{"formula": "monoclinic Sb₂O₅", "sg": "No. 14", "case": "+0.8% biaxial strain parallel to (100)", "xc": "PET-MAD-S 1.6 (machine-learned potential)", "mean atomic volume [Å³/atom]": 11.6, "experimental value": "unstrained Sb2O5 (C2/c): volume 11.37 Å³/atom (diffraction)"}
{"formula": "cubic Fe₃Ti₃C", "sg": "No. 227", "xc": "GGA-PBE", "heat of formation [eV atom⁻¹]": -0.42}
{"formula": "Al3GaP4", "sg": "P-43m", "case": "-1.6% biaxial strain in the (111) plane", "xc": "r2SCAN+D4", "reciprocal of the direction-averaged inverse hole effective mass [mₑ]": 0.337}
{"formula": "tetragonal TiLi₄H₄", "sg": "No. 87", "xc": "DFT-LDA", "net magnetization [μB/atom]": 0.23}
{"formula": "trigonal Al₂Ga₄P₃As₃", "sg": "No. 156", "xc": "GFN1-xTB (tight binding)", "remark": "without LO-TO splitting", "highest-frequency Γ mode without LO–TO splitting [cm-1]": 376}
{"formula": "cubic AuPdAl₂", "sg": "No. 225", "xc": "DFT-LDA", "mean density of states in a window of roughly ±0.2 eV centred on EF [states/eV per atom]": 0.206, "Fermi-surface average of vF [10⁵ m/s]": 12.52, "GH [GPa]": 37.63, "E_VRH [GPa]": 105.0, "single-crystal elastic constant C11 [GPa]": 188.5, "single-crystal elastic constant C12 [GPa]": 157.8}
{"formula": "monoclinic MoWSe₂Te₂", "sg": "No. 8", "case": "uniaxially strained by +1.2% along [010]", "xc": "rev-vdW-DF2", "lattice parameter a [Å]": 27.99, "b lattice parameter [Å]": 3.458, "c [Å]": 5.886, "D_calc [g/cc]": 8.260, "average distance from each atom to its closest neighbor [Å]": 2.605, "minimum distance from Mo to its nearest neighbors [Å]": 2.540}
{"formula": "marcasite-type FeP2", "sg": "Pnnm", "xc": "GGA-PBEsol", "mean atomic volume [Å³/atom]": 12.4}
{"formula": "orthorhombic Sn₂CuAuNi₄", "sg": "No. 38", "case": "+1% strain along [100], no Poisson relaxation", "xc": "SevenNet-l3i5 (machine-learned potential)", "elastic strain energy [meV atom⁻¹]": 0.840, "uniaxial normal stress (compression negative) [GPa]": 1.856}
{"formula": "trigonal Sn₆O", "sg": "No. 163", "xc": "GGA-PBEsol", "mean density of states in a window of roughly ±0.4 eV centred on EF [states/eV per atom]": 0.483}
{"formula": "cubic AlCd", "sg": "No. 227", "xc": "revPBE", "Fermi-surface average of vF [10⁵ m/s]": 12.13}
{"formula": "monoclinic TiZr₂N₃", "sg": "No. 12", "case": "-2.4% strain along [010], no Poisson relaxation", "xc": "GGA-PBE", "mean density of states in a window of roughly ±0.4 eV centred on EF [states/eV per atom]": 0.360, "elastic strain energy [meV atom⁻¹]": 9.719, "uniaxial normal stress (compression negative) [GPa]": -11.55}
{"formula": "tetragonal MoHfN₂", "sg": "No. 123", "xc": "r²SCAN", "mean density of states in a window of roughly ±0.2 eV centred on EF [states/eV per atom]": 0.618, "Fermi-surface average of vF [10⁵ m/s]": 4.919}
{"formula": "hexagonal ordered Sn₀.₅Ge₀.₅", "sg": "No. 186", "xc": "GFN1-xTB (tight binding)", "remark": "without LO-TO splitting", "highest-frequency Γ mode without LO–TO splitting [cm-1]": 237}
{"formula": "MoSSe", "sg": "P3m1", "case": "+3% biaxial strain in the (0001) plane, other dimensions held", "xc": "PBE+D3(BJ)", "calculated minimum direct band gap [eV]": 0.555}
{"formula": "tetragonal CdPbI₄", "sg": "No. 123", "xc": "TPSS", "remark": "doubtful: the gap is so narrow that the bands may be inverted", "reciprocal of the direction-averaged inverse hole effective mass [mₑ]": 1.012}
{"formula": "Zr2CuSe4", "sg": "Fd-3m", "case": "-0.5% biaxial strain in the (110) plane", "xc": "GGA-PBEsol", "D_calc [g/cc]": 5.966, "average distance from each atom to its closest neighbor [Å]": 2.442, "minimum distance from Se to its nearest neighbors [Å]": 2.344, "distance from selenium to the furthest atom in its first coordination sphere [Å]": 2.345, "lattice strain Δd/d0 of the (110) planes [%]": 0.612}
{"formula": "tetragonal ZrHfGe₂O₈", "sg": "No. 82", "case": "+1.5% biaxial strain parallel to (001)", "xc": "mBJ", "electron effective mass [mₑ]": 1.76}
{"formula": "orthorhombic MnCoCSe", "sg": "No. 31", "xc": "MACE-MPA-0 (machine-learned potential)", "incompressibility [GPa]": 91}
{"formula": "InGa3Se3S", "sg": "P3m1", "case": "+1.5% uniaxial strain along [0001]", "xc": "PBE+D3(BJ)", "electron effective mass [mₑ]": 0.12}
{"formula": "rhombohedral NbTa₂HfC₄", "sg": "No. 160", "xc": "PET-MAD-S 1.6 (machine-learned potential)", "mean atomic volume [Å³/atom]": 11.4}
{"formula": "orthorhombic Co₂MoB₄", "sg": "No. 71", "case": "-3% biaxial strain parallel to (010)", "xc": "GGA-PBEsol", "mean atomic volume [Å³/atom]": 7.7, "experimental value": "unstrained Co2MoB4 (Immm): volume 8.34 Å³/atom (diffraction)"}
{"formula": "orthorhombic MoW₂O₉", "sg": "No. 65", "case": "-1% biaxial strain parallel to (010)", "xc": "GGA-PBE", "calculated band gap [eV]": 0.27}
{"formula": "hexagonal Fe₃Li₂TeO₈", "sg": "No. 186", "case": "+2.25% biaxial strain parallel to (0001)", "xc": "GGA-PBE", "remark": "doubtful", "mean density of states in a window of roughly ±0.4 eV centred on EF [states/eV per atom]": 0.477}
{"formula": "orthorhombic Ti₂ZrBa₃O₉", "sg": "No. 25", "xc": "rev-vdW-DF2", "remark": "doubtful", "reciprocal of the direction-averaged inverse hole effective mass [mₑ]": 1.243}
{"formula": "tetragonal Nb₅ZrCN₅", "sg": "No. 99", "case": "uniaxially strained by +1.6% along [001]", "xc": "MACE-MPA-0 (machine-learned potential)", "mean atomic volume [Å³/atom]": 11.5}
{"formula": "orthorhombic Ni₅Co₄Fe₂Mn", "sg": "No. 47", "case": "uniaxially strained by +1.2% along [001]", "xc": "MACE-MPA-0 (machine-learned potential)", "elastic strain energy [meV atom⁻¹]": 0.710, "uniaxial normal stress (compression negative) [GPa]": 1.721}
{"formula": "tetragonal Sn₅MgO₆", "sg": "No. 99", "case": "+1.2% biaxial strain parallel to (001)", "xc": "revPBE+D3", "reciprocal of the direction-averaged inverse hole effective mass [mₑ]": 1.584}
{"formula": "NbAlAs₂Br₂", "case": "isolated sheet", "xc": "HSE06@PBE", "remark": "doubtful", "electron affinity χ [eV]": 4.46}
{"formula": "PbZnTe2", "sg": "P-4m2", "xc": "GGA-PBE", "remark": "doubtful: the cell is unstable against strain in DFT", "single-crystal elastic constant C11 [GPa]": 42.22, "single-crystal elastic constant C12 [GPa]": 19.09, "single-crystal elastic constant C13 [GPa]": 29.77, "single-crystal elastic constant C33 [GPa]": 55.58, "single-crystal elastic constant C44 [GPa]": -16.14}
{"formula": "tetragonal ZnPdMg₂", "sg": "No. 123", "case": "uniaxially strained by +0.5% along [001]", "xc": "revPBE", "remark": "doubtful", "Fermi-surface average of vF [10⁵ m/s]": 9.664}
{"formula": "SiO2", "sg": "P6222", "xc": "GGA-PBEsol", "lattice parameter a [Å]": 5.086, "c [Å]": 5.566, "D_calc [g/cc]": 2.400, "average distance from each atom to its closest neighbor [Å]": 1.617, "shortest Si–X distance (X any atom) [Å]": 1.617, "experimental value": "a = 5.01, c = 5.47 Å (high quartz (hexagonal), high-temperature form), density 2533 kg/m³ (β-quartz, high-temperature phase)"}